DFT results

compound	space group	method	result	expt.
rubidium mercury fluoride (Rb$_6$Hg$_3$F$_{14}$)	P3, #143	DFT (r2SCAN)	mean Bader basin volume V$_{Bader}$ of Rb 26.6 Å³; mean Bader basin volume V$_{Bader}$ of Hg 21.4 Å³; mean Bader basin volume V$_{Bader}$ of F 18.0 Å³	-
Ca$_4$PdAg intermetallic	C2/c, #15	DFT (r2SCAN)	Ca 3d contribution to N(E$_F$) in states per eV per Ca atom 0.46; Pd 4d contribution to N(E$_F$) in states per eV per Pd atom 0.092; Ag 4d contribution to N(E$_F$) in states per eV per Ag atom 0.023	-
barium calcium zinc sulfide (BaCa$_2$ZnS$_4$)	Cmcm, #63	DFT (r2SCAN)	distance between the nearest zinc and sulfur atoms 2.30 Å; distance between the nearest calcium and sulfur atoms 2.79 Å; distance between the nearest barium and sulfur atoms 3.19 Å	-
La$_2$IrCu intermetallic	Amm2, #38	DFT (r2SCAN)	La 5d electron count per atom (filled states) 2.2; centroid of the occupied La 5d PDOS (E$_F$ = 0) -2.27 eV; La 4f electron count per atom (filled states) 0.2; centroid of the occupied La 4f PDOS (E$_F$ = 0) -1.90 eV; Ir 5d electron count per atom (filled states) 8.1; centroid of the occupied Ir 5d PDOS (E$_F$ = 0) -2.36 eV	-
CuTi$_4$N$_2$S	P-6m2, #187	DFT (r2SCAN)	Cu 3d electron count per atom (filled states) 9.7; centroid of the occupied Cu 3d PDOS (E$_F$ = 0) -2.97 eV; Ti 3d electron count per atom (filled states) 2.7; centroid of the occupied Ti 3d PDOS (E$_F$ = 0) -2.82 eV; N 2p electron count per atom (filled states) 4.2; centroid of the occupied N 2p PDOS (E$_F$ = 0) -5.61 eV	-
C$_{16}$H$_{30}$NiO$_6$	P-1, #2	r2SCAN+rVV10	cell volume per atom 8 Å³ per atom	-
sodium thallium cobalt fluoride (Na$_2$Tl$_2$CoF$_6$)	C2/m, #12	r2SCAN+U	magnetization M 0.3 μB per atom	-
lanthanum neptunium fluoride (LaNpF$_6$)	Imm2, #44	hybrid DFT (HSE06)	calculated band gap E$_g$ 4.1 eV	-
tin vanadium fluoride (SnVF$_5$)	Immm, #71	r2SCAN+U	slope of E$_g$ versus pressure -5.0 meV/GPa; calculated bandgap volume deformation potential α$_V$ 0.36 eV; calculated change in the smallest direct energy gap per unit volumetric strain 0.06 eV; logarithmic volume derivative of the magnetic moment 0.05; hydrostatic bulk modulus 71.7 GPa	-
Cs$_2$LiInBi$_2$ intermetallic	Ibam, #72	hybrid DFT (HSE06)	calculated minimum direct energy gap 0.89 eV; calculated energy gap including spin-orbit interaction 0.16 eV; calculated E$_g$^dir (with SOC) 0.28 eV	-
Na2CeVF8	P2/m	hybrid DFT (HSE06)	calculated band gap E$_g$ 2.9 eV	-
barium yttrium molybdenum oxide (Ba$_2$YMoO$_6$)	I4/mmm, #139	r2SCAN+U	electron DOS effective mass 2.1 m₀; effective density of states in the conduction band at room temperature 7.7e+19 cm^-3; spacing of the two lowest conduction bands in the spin channel of the CBM 0.09 eV; hole eff. mass 6.5 m₀; hole density-of-states effective mass 8.3 m₀; effective density of states at the valence band edge at room temperature 6e+20 cm^-3	-
Cs$_2$VI$_2$Cl$_4$	Immm, #71	r2SCAN+U+rVV10	net magnetization 0.039 T	-
β-glycine (C$_2$H$_5$O$_2$N)	-	hybrid DFT (HSE06)	calculated band gap E$_g$ 7.0 eV	-
SrC$_2$-II	-	DFT (r2SCAN)	single-crystal elastic constant C11 79.8 GPa; single-crystal elastic constant C12 31.4 GPa; single-crystal elastic constant C13 23.8 GPa; single-crystal elastic constant C22 70.1 GPa; single-crystal elastic constant C23 58.3 GPa; single-crystal elastic constant C33 70.2 GPa	-
tin tantalum sulfide (SnTaS$_3$)	Pnma, #62	r2SCAN+rVV10	distance between the nearest tantalum and sulfur atoms 2.45 Å; distance between the nearest tin and sulfur atoms 2.58 Å	-
SrPd2Ge	Pmmn	DFT (r2SCAN)	width of the hyperbolic region 0.96 eV; ⟨ε$_2$^inter⟩ (800–2500 nm) 21	-
Ca$_2$Ir$_3$ZnGa$_4$ intermetallic	P-4m2, #115	DFT (r2SCAN)	E$_{form}$ -0.6 eV atom⁻¹	-
cesium yttrium zinc oxide (CsYZnO$_3$)	Cmcm, #63	hybrid DFT (HSE06)	calculated minimum direct energy gap 4.71 eV; calculated energy gap including spin-orbit interaction 4.61 eV	-
rhombohedral TlPaS3	R-3	r2SCAN+rVV10	S 3p electron count per atom (filled states) 4.4; centroid of the occupied S 3p PDOS (E$_{VBM}$ = 0) -2.34 eV	-
Zr3Co2Sn3	Cmcm	DFT (r2SCAN)	magnetization M 0.0 μB per atom	-
Ca2NiAl3	R-3m	DFT (r2SCAN)	distance between the nearest nickel and aluminum atoms 2.72 Å; distance between the nearest calcium and aluminum atoms 3.17 Å	-
lead platinum titanium oxide (PbPtTiO$_6$)	P-31c, #163	DFT (r2SCAN)	calculated minimum direct energy gap 0.72 eV; calculated energy gap including spin-orbit interaction 0.66 eV	-
C$_7$H$_6$BFO$_2$	P-1, #2	r2SCAN+rVV10	average Bader charge of C 0.03 e; average Bader charge of H 0.17 e; average Bader charge of B 2.29 e; average Bader charge of O -1.41 e; average Bader charge of F -0.69 e	-
MgSc$_2$Se$_4$ spinel	-	GW (G₀W₀@r2SCAN)	calculated minimum direct energy gap 2.78 eV; quasiparticle weight at the valence band maximum 0.77; quasiparticle weight at the conduction band minimum 0.75; calculated energy gap including spin-orbit interaction 2.64 eV; calculated E$_g$^dir (with SOC) 2.64 eV	band gap 2.3 eV (powder, optical absorption)
calcium cobalt arsenide (CaCo$_4$As$_{12}$)	Im-3, #204	DFT (r2SCAN)	Co 3d electron count per atom (filled states) 7.9; centroid of the occupied Co 3d PDOS (E$_F$ = 0) -2.62 eV; As 4s electron count per atom (filled states) 1.7; centroid of the occupied As 4s PDOS (E$_F$ = 0) -11.74 eV; As 4p electron count per atom (filled states) 3.4; centroid of the occupied As 4p PDOS (E$_F$ = 0) -4.37 eV	-
HoYCu2O4	P-3m1	DFT (r2SCAN)	E$_{form}$ -2.6 eV atom⁻¹	-
La2ZnAl7	P4mm	DFT (r2SCAN)	cell volume per atom 21 Å³ per atom	-
magnesium aluminum silicide (Mg$_2$AlSi$_2$)	P-1, #2	DFT (r2SCAN)	Al 3p contribution to N(E$_F$) in states per eV per Al atom 0.21; Si 3p contribution to N(E$_F$) in states per eV per Si atom 0.19	-
K2NaAgCl4	Imma	r2SCAN+rVV10	b-axis hole effective mass 1.8 m₀; a-axis hole effective mass 6.0 m₀; m$_h$* (∥ c) 39 m₀	-
Rb2PbS2	P21/c	r2SCAN+rVV10	average Bader charge of Rb 0.79 e; average Bader charge of Pb 0.79 e; average Bader charge of S -1.19 e	-
calcium indium germanide (Ca$_4$InGe$_3$)	Pmm2, #25	DFT (r2SCAN)	single-crystal elastic constant C11 93.9 GPa; single-crystal elastic constant C12 25.1 GPa; single-crystal elastic constant C13 26.1 GPa; single-crystal elastic constant C22 90.0 GPa; single-crystal elastic constant C23 20.5 GPa; single-crystal elastic constant C33 96.0 GPa	-